First-principles data

compound  symmetry  system  experiment  method  computed electronic band gap [eV]
monoclinic ordered Zr0.5Hf0.5O2  P2/c, No. 13  -  -  HSE06@PBE  6.07
PtTe  R-3m  sheet, 2 layers  bulk PtTe (R-3m): band gap 0 eV (a metal, no gap)  PBE+SOC  0.00
monoclinic Ga3Al3As5P  Cm, No. 8  -  -  PBE0@PBE  2.68
Td-WTe2  -  2D sheet, 2 monolayers  WTe2 (1T' monolayer, Pmn21): band gap 0.06 eV (monolayer, film, doped, ARPES)  r2SCAN+D3(BJ)  0.00